formula  space group  experiment  theory  theoretical band gap [eV]
NpRb2SbTe4  P2/m  -  hybrid DFT (HSE06)  1.63
La3CS2  Fddd  -  hybrid DFT (HSE06)  0.00
K2TlNpO6  Fm-3m  -  hybrid DFT (HSE06)  2.62
BiSrNaBr6  P-31c  -  r2SCAN+rVV10  4.00
ThCs5Se4  C2/m  -  hybrid DFT (HSE06)  0.00
Zn3LaGe2  C2/m  -  DFT (r2SCAN)  0.00
TaCr3Cu2S8  Pmna  -  hybrid DFT (HSE06)  0.74
TiNpK2O6  Fm-3m  -  hybrid DFT (HSE06)  3.25
shortite Na2Ca2C3O9  -  optical gap 6.05 eV (powder, UV cutoff edge in diffuse reflectance)  hybrid DFT (HSE06)  6.66
ScSAt  Pmmn  -  hybrid DFT (HSE06)  2.13
C2H4K2N2O5  P21/c  -  hybrid DFT (HSE06)  4.50
RuMgYb2O6  R-3  -  hybrid DFT (HSE06)  1.85